## TaMoCN (space group Cm), on the lattice of TaNbCN
PBEsol results
mean distance to the nearest neighbour: 2.197 Å
mean distance from the Mo site to its 6 nearest neighbours: 2.229 Å

## Fe2CeDySi2 (space group P4mm, tetragonal), +0.5% equibiaxial strain in (001)
PBEsol results
lattice constant a: 4.016 Å
lattice constant c: 6.419 Å
density: 7.548 g/cm³
mean distance to the nearest neighbour: 2.493 Å
shortest distance from Si to its first shell of neighbours: 2.309 Å
longest distance from Si to its first shell of neighbours: 2.325 Å

## SnGeSi2O8 (space group P3m1)
MACE-MPA-0 (machine-learned potential) results
formation energy: -2.2 eV per atom

## NbLi2SbO6 (space group R-3, rhombohedral)
PBE results
mean electron effective mass: 0.70 electron masses

## chalcopyrite GaLiTe2 (space group I-42d, tetragonal)
PBE0@PBE results
calculated band gap: 3.1 eV
experiment: band gap 2.31 eV (chalcopyrite)

## K2VF6 (space group Cmcm)
r²SCAN results
largest spin moment on one atom: 0.960 μB

## Nb2VCN2 (space group P3m1, trigonal)
PET-MAD-S 1.6 (machine-learned potential) results
bulk modulus: 266 GPa

## AlGa2P2Sb (space group P3m1, trigonal), lattice parameters set to Ga2AlAs2Sb values
MACE-MPA-0 (machine-learned potential) results
remark: without LO-TO splitting
highest zone-center phonon frequency: 377 cm⁻¹

## Na2O (space group Pn-3m, cubic)
HSEsol results
calculated smallest direct gap: 1.811 eV

## zinc-blende FeN, +1.5% equibiaxial strain in (001)
PBE results
lowest optical phonon at the zone centre (negative if imaginary): 619.6 cm⁻¹

## 2H-SiC, uniaxial strain ∥ [0001]: -1%
r²SCAN results
mean electron effective mass: 0.35 electron masses
experiment: unstrained SiC (α, wurtzite, P63mc): electron mass 0.6 m_e

## Sc2EuO4 (space group Pnma, orthorhombic)
PBE+U results
formation energy: -3.7 eV per atom

## Ba2Si (space group Fm-3m)
r²SCAN results
bulk modulus: 23 GPa

## Cu5Cl4Br (space group I4/mmm, tetragonal)
PBEsol results
lowest optical phonon at the zone centre (negative if imaginary): -52.99 cm⁻¹
mean electronic relative permittivity: 7.568

## SnGe3SeTe3 (space group Cm, monoclinic), +1% equibiaxial strain in (001)
PBE results
remark: doubtful
mean electron effective mass: 0.23 electron masses

## Li2TaNbO6 (space group R3), +0.75% biaxial strain in the (10-10) plane
RPBE results
remark: doubtful
mean electron effective mass: 2.99 electron masses

## AlCuAg (space group R3m, rhombohedral)
LDA results
mean Fermi velocity: 9.599 10⁵ m/s

## ZnCdTe2 (space group R3m, rhombohedral)
bond-order (force field) results
volume: 31 Å³ per atom

## Au2Pd2Pt3Ni (space group Fmm2, orthorhombic)
AM05 results
density of states within about 0.2 eV of the Fermi level: 1.442 states/eV per atom
spin polarisation near the Fermi level: -41.73 %
largest spin moment on one atom: 0.779 μB

## KLiTa2O6 (space group Cmmm)
PBEsol results
remark: without LO-TO splitting
highest zone-center phonon frequency: 915 cm⁻¹

## BiSbTe3 (space group R-3m, rhombohedral), uniaxial ε_[1-100] = +3%, ε⊥ = 0
PBE+D3(BJ) results
calculated band gap: 0.0 eV

## V2Sn3S2Se8 (space group P3m1, trigonal)
LDA results
net magnetic moment: 0.1 μB per atom

## LaSi2 (space group P6/mmm, hexagonal)
PBE results
density of states within about 0.2 eV of the Fermi level: 0.742 states/eV per atom

## GeSc3SbS7 (space group P3m1, trigonal)
LDA results
formation energy: -1.4 eV per atom

## HfZrC2 (space group R-3m), +2.4% biaxial strain in the (11-20) plane
PBEsol results
lattice constant c: 16.45 Å
density: 9.436 g/cm³
mean distance to the nearest neighbour: 2.327 Å
shortest distance from Zr to its first shell of neighbours: 2.346 Å
longest distance from Zr to its first shell of neighbours: 2.387 Å
strain normal to the (11-20) plane: -1.193 %

## ZrO2 (space group P4_2/nmc, tetragonal), -3.6% equibiaxial strain in (001)
CHGNet 0.3.0 (machine-learned potential) results
remark: without LO-TO splitting
highest zone-center phonon frequency: 650 cm⁻¹
experiment: unstrained ZrO2 (tetragonal, P42/nmc): highest zone-centre phonon 648 cm⁻¹ (powder, Raman spectroscopy)

## In2Sc3N5 (space group R-3m, rhombohedral), -1.5% equibiaxial strain in (0001)
PBE results
remark: without LO-TO splitting
highest zone-center phonon frequency: 624 cm⁻¹

## Pt2Ti2SiGe (space group P-4m2, tetragonal)
AM05 results
hole mass (harmonic mean over directions): 0.705 m_e

## ScGe2SbSe5 (space group P3m1)
LDA results
hole mass (harmonic mean over directions): 0.980 m_e

## AsSbSe2Te (space group P2/m, monoclinic)
PET-MAD-S 1.6+D3(BJ) (machine-learned potential) results
shear modulus (Hill average): 20.08 GPa
Young's modulus (Hill average): 50.96 GPa
Poisson's ratio (Hill average): 0.269

## Ba2SeI2 (space group Ibam, orthorhombic)
HSE06@PBE results
calculated band gap: 3.5 eV

## Au2H2PCl (space group Pm)
optB88-vdW results
remark: doubtful
hole mass (harmonic mean over directions): 0.221 m_e